Calculated properties

Compound, Space group, Case, Functional, Remark, Result, lab value
K₂NaGa₃Te₆, C2/m, -, r2SCAN, -, "near-Fermi-level density of states (DOS, window half-width ≈ 0.4 eV) 0.248 states/eV per atom", -
KFeSSe, P2, "neutral K vacancy (site 1 of 2), 48-atom cell", LDA, doubtful, cell spin magnetic moment 0.026 Bohr magnetons; maximum site-projected spin moment 3.082 Bohr magnetons, -
Sc₂Se₂Te, Immm, -, PBEsol, -, S-wave velocity of the polycrystalline material 2.492 km/s; Debye temperature derived from elastic moduli 278.0 K, -
Ni₂AuSn₄ (101̄1) surface, R3̄m, t_film = 10.9 Å, HSE06, -, "near-Fermi-level density of states (DOS, window half-width ≈ 0.2 eV) 0.284 states/eV per atom", -
Cu₂Sn₃ (0001) surface, P6₃/mmc, t_film = 6.3 Å, r²SCAN+rVV10, -, calculated band gap 0.00 eV, -
VCo₃, Pm3̄m, "zinc replacing vanadium, sublattice concentration 1/8", HSE06, -, "near-Fermi-level density of states (DOS, window half-width ≈ 0.4 eV) 0.276 states/eV per atom", -
ScTi₅N₆, C2/m, "carbon replacing nitrogen (site 2 of 2), sublattice concentration 1/24", HSE06, -, "near-Fermi-level density of states (DOS, window half-width ≈ 0.4 eV) 0.294 states/eV per atom", -
Sc2SiTe, R-3m, "(10-10) surface, 6.8 Å film", HSE06, -, "near-Fermi-level density of states (DOS, window half-width ≈ 0.2 eV) 0.501 states/eV per atom", -
SrAlSiH, -, "film with its surfaces parallel to the (112̄0) planes, ~8 Å thick, outermost H replaced by Br", HISS, -, calculated band gap 1.22 eV, -
Ta₂SnO₆, C2/c, -, HSE06, -, cell volume per atom 13.0 Å3/atom, Ta2SnO6 (Cc): volume = 12.85 Å³/atom (diffraction)
Hf4TiC2N3, Immm, "(001) surface, 7.9 Å film", HSE06, -, electron work function 3.43 eV, -
Hf₃C₂, C2/m, -, HSE03, -, calculated band gap 0.00 eV, -
chromium monoboride (CrB), Cmcm, "(100)-oriented surface, t_film = 4.3 Å", HISS, -, "near-Fermi-level density of states (DOS, window half-width ≈ 0.2 eV) 0.532 states/eV per atom", -
3R-silver aluminate, -, "ruthenium replacing aluminum, sublattice concentration 1/7", LDA, -, cell spin magnetic moment 1 Bohr magnetons; maximum site-projected spin moment 0.771 Bohr magnetons, -
YPd₂Sn (110) surface, Fm3̄m, t_film = 4.7 Å, WC, -, surface energy σ 1.20 J/m2, -
HfZr₃O₈, C222, -, HSE03, -, calculated maximum bandgap in the neighbourhood of the Fermi energy 5.415 eV; calculated ε(lowest unoccupied) − ε(highest occupied) 5.415 eV, -
TaMnRuGa, F-43m, "neutral Ta vacancy, 32-atom cell", r2SCAN, doubtful, mean outward relaxation of the nearest neighbours around the defect -0.329 Å; largest displacement of a host atom 0.679 Å, -
CsTiTeSe, Cc, -, PBE0, -, longitudinal sound velocity vl (polycrystalline) 2.142 km/s; S-wave velocity of the polycrystalline material 1.125 km/s; Debye temperature derived from elastic moduli 109.4 K, -
Hf₂WGa₃, R3̄m, -, PBEsol, -, cell volume per atom 16.8 Å3/atom, -
Ba3SrNb2O9, P-3m1, "Lu substituting for Nb, 1 in 4", HISS, -, calculated ε(lowest unoccupied) − ε(highest occupied) 1.839 eV; cell spin magnetic moment 2 Bohr magnetons; maximum site-projected spin moment 0.658 Bohr magnetons, -
Al2BPAs2, P3m1, "(11-20) surface, 5.6 Å film", vdW-DF, doubtful: it includes the strain energy of another functional's geometry, surface energy σ 0.48 J/m2, -
Zr₂Sn, -, "film with its surfaces parallel to the (100) planes, ~8 Å thick, outermost Sn replaced by Ge", PBEsol, -, "near-Fermi-level density of states (DOS, window half-width ≈ 0.2 eV) 1.180 states/eV per atom", -
GeSi₄C₂, Cm, "neutral interstitial hydrogen atom, 42-atom host supercell", OFR2, -, "near-Fermi-level density of states (DOS, window half-width ≈ 0.4 eV) 0.138 states/eV per atom", -
inverse spinel magnesium indium oxide, Imma, -, HSE06, -, calculated maximum bandgap in the neighbourhood of the Fermi energy 2.973 eV; calculated ε(lowest unoccupied) − ε(highest occupied) 2.973 eV, -